According to GGA-PBEsol, Sc2NiAs (space group Amm2) (-3% biaxial strain in the (001) plane, other dimensions held) has a theoretical electronic band gap of 0.0 eV.
According to r2SCAN+rVV10, Pb3 Se2 Sn2 Te3 (space group R3m, no. 160) has a theoretical electronic band gap of 0.4 eV.
At the evGW0@r2SCAN level, ordered Ga0.4Sc0.4Al0.2N (space group R3m, no. 160) (under 6 GPa) shows a theoretical electronic band gap of 1.9 eV.
According to PBE0, As1 Li1 Se2 (space group R3m, no. 160) has a theoretical electronic band gap of 1.7 eV. When As1 Li1 Se2 (Cc) is measured, the band gap is 1.11 eV (powder).
According to GW (G₀W₀@PBE), Rb2SeBr4 (space group I4/mmm) (+2% biaxial strain in the (110) plane) has a theoretical electronic band gap of 3.8 eV.
At the SCAN+rVV10 level, Ni1 Pt1 S4 (space group C2/m, no. 12) shows a theoretical electronic band gap of 0.0 eV.
At the TM level, Al1 Au6 Pd1 (space group I4/mmm, no. 139) shows a theoretical electronic band gap of 0.0 eV.
According to GGA-PBEsol, Nb1 O4 Ti1 (space group I-4m2, no. 119) has a theoretical electronic band gap of 0.0 eV.
According to HSE12s, NbIrZn (space group P-62m) has a theoretical electronic band gap of 0.0 eV.
According to evGW0@r2SCAN, Sr2HfO4 (space group Pbam) has a theoretical electronic band gap of 5.3 eV.
According to HSE06+D3(BJ), C6H4ClNO2 (space group P1, no. 1) (under 3 GPa) has a theoretical electronic band gap of 4.0 eV.
At the HISS level, Mo1 Si6 Zr1 (space group P4/mmm, no. 123) shows a theoretical electronic band gap of 0.0 eV.
At the HSE level, tetragonal perovskite PbTiO3 (-2.4% [100] uniaxial strain) shows a theoretical electronic band gap of 3.0 eV.
At the optB88-vdW level, Pt2 S2 Se4 Ti1 (space group P3m1, no. 156) (under 4 GPa) shows a theoretical electronic band gap of 0.0 eV.
At the DFT-LDA level, ordered Ge0.5Si2.5C (space group Amm2, no. 38) (under 1.5 GPa) shows a theoretical electronic band gap of 0.0 eV.
At the evGW@r2SCAN level, Cd2SnO4 (space group Pbam) (+2.4% biaxial strain in the (100) plane) shows a theoretical electronic band gap of 1.8 eV.
At the HSE level, SrGaB2S6 (space group R-3) shows a theoretical electronic band gap of 0.0 eV.
At the optB86b-vdW level, Mg2 O3 Zn1 (space group P21/m, no. 11) shows a theoretical electronic band gap of 3.2 eV.
According to HSE06+D3(BJ), S3 Se3 Sn1 W2 (space group Cm, no. 8) ((001) in-plane biaxial strain of -1.6%) has a theoretical electronic band gap of 1.0 eV.
According to HSE, S3 Sn2 Sr1 (space group I4/mmm, no. 139) (remark: doubtful) has a theoretical electronic band gap of 0.5 eV.
At the r2SCAN+rVV10 level, 2H-SnS2 (space group P-3m1, no. 164) shows a theoretical electronic band gap of 1.7 eV. Experiment gives it a band gap of 2.3 eV (hexagonal).
At the GGA-PBEsol level, herzenbergite (SnS) ((001) in-plane biaxial strain of -0.75%) (remark: doubtful: it relaxed to a cell whose proportions differ from the given one's by over 8%) shows a theoretical electronic band gap of 0.5 eV. Experimentally, unstrained SnS (orthorhombic, Pnma) has a band gap of 1.09 eV (300 K, direct).
According to r2SCANh, N2 Sn2 Sr1 (space group R-3m, no. 166) has a theoretical electronic band gap of 1.6 eV.
At the HISS level, As1 Mn1 O1 Sc1 (space group P4/nmm, no. 129) ((001) in-plane biaxial strain of +1%) shows a theoretical electronic band gap of 0.0 eV.